Computed values

tetragonal InO in P41212 by HSE => lowest photon energy hν with α ≥ 10 μm⁻¹ 3.717 eV, 589 nm reflectivity 11.24 %, refractive index n (λ = 589 nm) 2.009, extinction coefficient κ (λ = 589 nm) 0.000, refractive index n (λ = 193 nm) 1.575, extinction coefficient κ (λ = 193 nm) 0.913
PdGeS in Pca21, +1.5% biaxial strain in the (010) plane, other dimensions held by HSE => lowest photon energy hν with α ≥ 10 μm⁻¹ 1.242 eV, 589 nm reflectivity 47.33 %, refractive index n (λ = 589 nm) 4.724, extinction coefficient κ (λ = 589 nm) 1.764, refractive index n (λ = 193 nm) 1.653, extinction coefficient κ (λ = 193 nm) 1.835
orthorhombic LaBiIn2O6 in Pmn21, -1% (010) biaxial strain by r²SCAN => lowest photon energy hν with α ≥ 10 μm⁻¹ 3.883 eV, 589 nm reflectivity 16.20 %, refractive index n (λ = 589 nm) 2.347, extinction coefficient κ (λ = 589 nm) 0.000, refractive index n (λ = 193 nm) 2.316, extinction coefficient κ (λ = 193 nm) 1.399
tetragonal Sr2SnO4 in P42/ncm by GGA-PBEsol => lowest photon energy hν with α ≥ 10 μm⁻¹ 4.045 eV, 589 nm reflectivity 12.57 %, refractive index n (λ = 589 nm) 2.098, extinction coefficient κ (λ = 589 nm) 0.000, refractive index n (λ = 193 nm) 2.291, extinction coefficient κ (λ = 193 nm) 0.936
Ba3As2S8 in P-3m1, +0.75% biaxial strain in the (0001) plane by DD-r2SCANH => lowest photon energy hν with α ≥ 10 μm⁻¹ 4.352 eV, 589 nm reflectivity 14.98 %, refractive index n (λ = 589 nm) 2.263, extinction coefficient κ (λ = 589 nm) 0.000, refractive index n (λ = 193 nm) 2.914, extinction coefficient κ (λ = 193 nm) 1.022
post-perovskite MgGeO3, -2% (100) biaxial strain by HSE => lowest photon energy hν with α ≥ 10 μm⁻¹ 6.208 eV, 589 nm reflectivity 8.695 %, refractive index n (λ = 589 nm) 1.836, extinction coefficient κ (λ = 589 nm) 0.000, refractive index n (λ = 193 nm) 2.076, extinction coefficient κ (λ = 193 nm) 0.176 [expt.: unstrained MgGeO3 (phase not stated): refractive index = 1.755 (at 589 nm, middle principal value)]
monoclinic CuF3 in C2/m, [010], [001] shear strain component = +4.5% by HSE06+D3(BJ) (remark: doubtful: the result may have an error that comes from the set-up or the analysis) => lowest photon energy hν with α ≥ 10 μm⁻¹ 4.026 eV, 589 nm reflectivity 8.716 %, refractive index n (λ = 589 nm) 1.838, refractive index n (λ = 193 nm) 0.676, extinction coefficient κ (λ = 193 nm) 0.943
orthorhombic SbNO2F6 in Cmmm, at 2 GPa by r2SCAN+D3(BJ) => lowest photon energy hν with α ≥ 10 μm⁻¹ 4.933 eV, 589 nm reflectivity 5.238 %, refractive index n (λ = 589 nm) 1.594, extinction coefficient κ (λ = 589 nm) 0.000, refractive index n (λ = 193 nm) 1.790, extinction coefficient κ (λ = 193 nm) 0.103
4H-SnS2, at 2 GPa by r2SCAN+D3(BJ) => lowest photon energy hν with α ≥ 10 μm⁻¹ 2.591 eV, 589 nm reflectivity 27.14 %, refractive index n (λ = 589 nm) 3.174, extinction coefficient κ (λ = 589 nm) 0.035, refractive index n (λ = 193 nm) 2.482, extinction coefficient κ (λ = 193 nm) 2.455 [expt.: SnS2 (P-3m1) at ambient pressure: refractive index = 2.85 (in the basal plane)]
orthorhombic InB3N2P2 in Pmm2, +3% (010) biaxial strain by evGW@r2SCAN => lowest photon energy hν with α ≥ 10 μm⁻¹ 1.207 eV, 589 nm reflectivity 32.89 %, refractive index n (λ = 589 nm) 3.079, extinction coefficient κ (λ = 589 nm) 1.308, refractive index n (λ = 193 nm) 2.359, extinction coefficient κ (λ = 193 nm) 0.659
cubic BeHg3S4 in P-43m by r²SCAN => lowest photon energy hν with α ≥ 10 μm⁻¹ 2.342 eV, 589 nm reflectivity 26.41 %, refractive index n (λ = 589 nm) 3.066, extinction coefficient κ (λ = 589 nm) 0.364, refractive index n (λ = 193 nm) 2.303, extinction coefficient κ (λ = 193 nm) 1.462
cubic Ca4Ga6O12S in I-43m by HSE => lowest photon energy hν with α ≥ 10 μm⁻¹ 5.470 eV, 589 nm reflectivity 6.793 %, refractive index n (λ = 589 nm) 1.705, extinction coefficient κ (λ = 589 nm) 0.000, refractive index n (λ = 193 nm) 2.123, extinction coefficient κ (λ = 193 nm) 0.342
triclinic BaAg2SiS3Se in P1 by r2SCAN0 => lowest photon energy hν with α ≥ 10 μm⁻¹ 4.465 eV, 589 nm reflectivity 15.98 %, refractive index n (λ = 589 nm) 2.332, extinction coefficient κ (λ = 589 nm) 0.000, refractive index n (λ = 193 nm) 2.548, extinction coefficient κ (λ = 193 nm) 1.326
InAl4As4Sb in I-4m2, at 2 GPa by HSE => lowest photon energy hν with α ≥ 10 μm⁻¹ 2.931 eV, 589 nm reflectivity 28.97 %, refractive index n (λ = 589 nm) 3.330, extinction coefficient κ (λ = 589 nm) 0.060, refractive index n (λ = 193 nm) 1.647, extinction coefficient κ (λ = 193 nm) 2.814
tetragonal AuAl3In2Se8 in P-4 by GW (G0W0@HSE06) => lowest photon energy hν with α ≥ 10 μm⁻¹ 3.350 eV, 589 nm reflectivity 22.32 %, refractive index n (λ = 589 nm) 2.790, extinction coefficient κ (λ = 589 nm) 0.066, refractive index n (λ = 193 nm) 2.636, extinction coefficient κ (λ = 193 nm) 1.515
PbAg2GeO4 in I222 by GGA-PBEsol => lowest photon energy hν with α ≥ 10 μm⁻¹ 2.131 eV, 589 nm reflectivity 25.42 %, refractive index n (λ = 589 nm) 2.957, extinction coefficient κ (λ = 589 nm) 0.449, refractive index n (λ = 193 nm) 1.751, extinction coefficient κ (λ = 193 nm) 1.066
LiAg2Cl3 in Cmcm by DD-RSH-CAM => lowest photon energy hν with α ≥ 10 μm⁻¹ 6.294 eV, 589 nm reflectivity 8.838 %, refractive index n (λ = 589 nm) 1.846, extinction coefficient κ (λ = 589 nm) 0.000, refractive index n (λ = 193 nm) 2.429, extinction coefficient κ (λ = 193 nm) 0.231
trigonal KNaZnCdSbAs in P3m1 by evGW@r2SCAN => lowest photon energy hν with α ≥ 10 μm⁻¹ 1.771 eV, 589 nm reflectivity 29.70 %, refractive index n (λ = 589 nm) 3.280, extinction coefficient κ (λ = 589 nm) 0.587, refractive index n (λ = 193 nm) 1.200, extinction coefficient κ (λ = 193 nm) 1.462
rhombohedral La6IrO12 in R-3, +2% (0001) biaxial strain by r²SCAN => lowest photon energy hν with α ≥ 10 μm⁻¹ 1.760 eV, 589 nm reflectivity 23.73 %, refractive index n (λ = 589 nm) 2.525, extinction coefficient κ (λ = 589 nm) 0.904, refractive index n (λ = 193 nm) 2.402, extinction coefficient κ (λ = 193 nm) 0.920
orthorhombic MgZnGa2Al2O8 in Imm2, -1% (001) biaxial strain by GW (G0W0@r2SCAN) => lowest photon energy hν with α ≥ 10 μm⁻¹ 6.934 eV, 589 nm reflectivity 6.961 %, refractive index n (λ = 589 nm) 1.717, extinction coefficient κ (λ = 589 nm) 0.000, refractive index n (λ = 193 nm) 1.990, extinction coefficient κ (λ = 193 nm) 0.079
γ-TeO2, +1% strain applied along the [001] axis by r²SCAN => lowest photon energy hν with α ≥ 10 μm⁻¹ 3.882 eV, 589 nm reflectivity 15.25 %, refractive index n (λ = 589 nm) 2.281, extinction coefficient κ (λ = 589 nm) 0.000, refractive index n (λ = 193 nm) 2.194, extinction coefficient κ (λ = 193 nm) 1.312 [expt.: unstrained TeO2 (phase not stated): refractive index = 2.26 (at 633 nm, circularly polarised light)]
tetragonal VAsO5 in P4/nmm by DD-RSH-CAM => lowest photon energy hν with α ≥ 10 μm⁻¹ 5.627 eV, 589 nm reflectivity 10.21 %, refractive index n (λ = 589 nm) 1.939, extinction coefficient κ (λ = 589 nm) 0.000, refractive index n (λ = 193 nm) 2.678, extinction coefficient κ (λ = 193 nm) 0.986
tetragonal Ba2AgLiTe2F2 in P-4m2, [001], [100] shear strain component = +4.5% by evGW@r2SCAN => lowest photon energy hν with α ≥ 10 μm⁻¹ 4.303 eV, 589 nm reflectivity 14.87 %, refractive index n (λ = 589 nm) 2.255, extinction coefficient κ (λ = 589 nm) 0.000, refractive index n (λ = 193 nm) 2.346, extinction coefficient κ (λ = 193 nm) 1.945
trigonal LaTaN2O in P3221 by HSEsol => lowest photon energy hν with α ≥ 10 μm⁻¹ 2.644 eV, 589 nm reflectivity 26.57 %, refractive index n (λ = 589 nm) 3.127, extinction coefficient κ (λ = 589 nm) 0.001, refractive index n (λ = 193 nm) 2.161, extinction coefficient κ (λ = 193 nm) 1.444
orthorhombic CaHF in Pmmn by r²SCAN => lowest photon energy hν with α ≥ 10 μm⁻¹ 4.707 eV, 589 nm reflectivity 6.968 %, refractive index n (λ = 589 nm) 1.717, extinction coefficient κ (λ = 589 nm) 0.000, refractive index n (λ = 193 nm) 1.846, extinction coefficient κ (λ = 193 nm) 0.733
orthorhombic ZnGeP2 in Fdd2 by HSE => lowest photon energy hν with α ≥ 10 μm⁻¹ 2.907 eV, 589 nm reflectivity 28.94 %, refractive index n (λ = 589 nm) 3.328, refractive index n (λ = 193 nm) 2.221, extinction coefficient κ (λ = 193 nm) 2.793 [expt.: ZnGeP2 (chalcopyrite, I-42d): refractive index = 3.09]
rhombohedral perovskite LaAlO3, [0001], [11-20] shear strain component = +1.5% by HSE => lowest photon energy hν with α ≥ 10 μm⁻¹ 6.211 eV, 589 nm reflectivity 11.65 %, refractive index n (λ = 589 nm) 2.037, extinction coefficient κ (λ = 589 nm) 0.000, refractive index n (λ = 193 nm) 2.724, extinction coefficient κ (λ = 193 nm) 0.273 [expt.: unstrained LaAlO3 (R-3c): refractive index = 2 (at 1240 nm, spectroscopic ellipsometry)]
CO2 in P42/mnm by rev-vdW-DF2 => lowest photon energy hν with α ≥ 10 μm⁻¹ 7.688 eV, 589 nm reflectivity 5.178 %, refractive index n (λ = 589 nm) 1.589, extinction coefficient κ (λ = 589 nm) 0.000, refractive index n (λ = 193 nm) 1.941, extinction coefficient κ (λ = 193 nm) 0.000 [expt.: CO2 (cubic): refractive index = 1.4 (at 589 nm, solid CO2)]
triclinic Al4B2N2As3P in P1 by B1WC => lowest photon energy hν with α ≥ 10 μm⁻¹ 3.177 eV, 589 nm reflectivity 26.30 %, refractive index n (λ = 589 nm) 3.104, extinction coefficient κ (λ = 589 nm) 0.049, refractive index n (λ = 193 nm) 2.611, extinction coefficient κ (λ = 193 nm) 2.631
monoclinic H4CuO2F2 in C2/m by HSE => lowest photon energy hν with α ≥ 10 μm⁻¹ 7.467 eV, 589 nm reflectivity 3.821 %, refractive index n (λ = 589 nm) 1.486, extinction coefficient κ (λ = 589 nm) 0.000, refractive index n (λ = 193 nm) 1.613, extinction coefficient κ (λ = 193 nm) 0.019 [expt.: refractive index = 1.502 (powder, at 589 nm, least principal value, grain immersion)]
tetragonal HfV2WO10 in P4, at 10 GPa by mTASK => lowest photon energy hν with α ≥ 10 μm⁻¹ 3.941 eV, 589 nm reflectivity 17.48 %, refractive index n (λ = 589 nm) 2.437, extinction coefficient κ (λ = 589 nm) 0.011, refractive index n (λ = 193 nm) 2.007, extinction coefficient κ (λ = 193 nm) 1.253
trigonal Ge2Bi2S5 in P-3m1 by LDA => lowest photon energy hν with α ≥ 10 μm⁻¹ 1.355 eV, 589 nm reflectivity 55.53 %, refractive index n (λ = 589 nm) 5.967, extinction coefficient κ (λ = 589 nm) 2.266, refractive index n (λ = 193 nm) 0.959, extinction coefficient κ (λ = 193 nm) 1.549